First-principles data

- β-BeI2: r²SCAN average volume per atom 35.7 Å3/atom; vs measured: volume = 33.01 Å³/atom (diffraction)
- quartz-type GaAsO4: LDA formation energy from the elements -1.74 eV/atom; vs measured: formation enthalpy = -240.6 kcal/mol (298 K)